Simulation summary

Compound  Symmetry  measured  Method  Result
Ba2Pd4Bi3As  P-4m2  -  r2SCAN+rVV10  ⟨q_Bader⟩(Ba) 1.29 e; ⟨q_Bader⟩(Pd) -0.54 e; ⟨q_Bader⟩(Bi) 0.01 e; ⟨q_Bader⟩(As) -0.43 e
Rb3ScF6  Fm-3m  -  r2SCAN shifted to the HSE06 gap  long-wavelength refractive index 1.43; electronic contribution to the dielectric constant 2.05; refractive index at 589 nm 1.44; Vd 87; direct absorption edge (α = 1 μm⁻¹) 8.46 eV; calculated offset of the absorption onset above the band gap 0.17 eV
Ti2NiIr9  P4/mmm  -  DFT (r2SCAN)  ⟨q_Bader⟩(Ti) 1.64 e; ⟨q_Bader⟩(Ni) 0.38 e; ⟨q_Bader⟩(Ir) -0.41 e
TlGaTe2  I4/mcm  band gap 0.84 eV (thermal gap from electrical transport)  hybrid DFT (HSE06)  calculated min. direct gap 0.90 eV; calculated fundamental gap including spin–orbit effects 0.70 eV; calculated minimum direct band gap with spin-orbit coupling 0.70 eV